How well do first-principles methods describe C2H10O3S (P21/c)?

Volume
- calculated, r²SCAN+rVV10: 8.8 Å³/atom
- lab: 9.62 Å³/atom (175 K, diffraction)